HSE06@PBE predicts that ordered Cd0.5Zn0.5Se0.5Te0.5 (R3m, No. 160) has a theoretical energy gap of 1.38 eV. Experimentally, Si (Fd-3m) has a shear modulus of 66.5 GPa, a Young's modulus of 160 GPa (298 K), a Poisson's ratio of 0.22 (polycrystal, polysilicon), a Knoop hardness of 1150 kgf/mm², or 11.28 GPa (cubic, 298 K) and a longitudinal speed of sound of 9 km/s (cubic). PET-MAD-S 1.6 (machine-learned potential) predicts that diamond cubic Si (Fd-3m) has a GH of 56.01 GPa, a polycrystalline Young's modulus (Hill) of 138.2 GPa, an energy relative to the Cmcm phase of -125.9 meV atom⁻¹, a Hill-averaged Poisson ratio of 0.234, an empirical-model Hv of 8.457 GPa and a longitudinal acoustic velocity (polycrystalline average) of 8.355 km/s. r2SCAN predicts that palladium diphosphide (C2/c, No. 15) has an E_form of -0.50 eV/atom. PBEsol predicts that ordered In0.5Al0.25Ga0.25N (P3m1, No. 156) (+1.6% uniaxial deformation along [11-20]) has an average transverse strain of -0.442 %. PBE0@PBE predicts that LiBeAs (P4/nmm, No. 129) (+2% uniaxial deformation along [100]) has a theoretical energy gap of 2.11 eV. r2SCAN predicts that Nb4WSi (P4/mcc, No. 124) (lattice fixed to that of Nb4FeSi) has a mean density of states in a window of roughly ±0.4 eV centred on EF of 0.890 states/eV per atom. As measured, unstrained Ta2O5 (Amm2) has a band gap of 4.0 eV (powder, diffuse reflectance). PBE gives tantala (Pmm2, No. 25) (biaxially strained by -3% in the (001) plane) a theoretical energy gap of 2.14 eV. BLYP predicts that YGaAl2N4 (Pm, No. 6) (lattice fixed to that of InGaAl2N4) (remark: doubtful) has a harmonic average of the effective mass of holes over crystal directions of 2.658 m_e. PBEsol gives B2 ScAg (Pm-3m) a mean density of states in a window of roughly ±0.2 eV centred on EF of 0.843 states/eV per atom, a directionally averaged bare plasma frequency of 4.976 eV and a ρ × λ (directional average) of 10.35 10⁻¹⁶ Ω m². GW (G₀W₀@PBE) predicts that ordered Hf0.5Zr0.5O2 (P-4m2, No. 115) (20 GPa) has a theoretical energy gap of 5.80 eV. rev-vdW-DF2 gives PtPdSe2S2 (P21, No. 4) (-1.5% uniaxial deformation along [100]) an E(ε) − E(0) of 1.982 meV atom⁻¹ and a stress along the uniaxial loading direction (positive for tension) of -2.002 GPa. As measured, AuZn (Pm-3m) has a volume of 15.58 Å³/atom (diffraction). LDA predicts that B2 AuZn has an atomic volume of 14.9 Å3/atom. r2SCAN predicts that Ba2CaOsO6 (Fm-3m, No. 225) (3 GPa) has a magnetic moment per atom of 0.20 μB/atom. HSE06@PBE predicts that ordered AlAs0.125P0.375Sb0.5 (R3m, No. 160) (+2% uniaxial deformation along [11-20]) has a theoretical Eg^dir of 0.889 eV. optB88-vdW gives WReS4 (Pm, No. 6) a mean density of states in a window of roughly ±0.4 eV centred on EF of 0.284 states/eV per atom. LDA predicts that InTaCl8 (P2, No. 3) (remark: doubtful) has an effective mass of electrons of 1.98 m_e.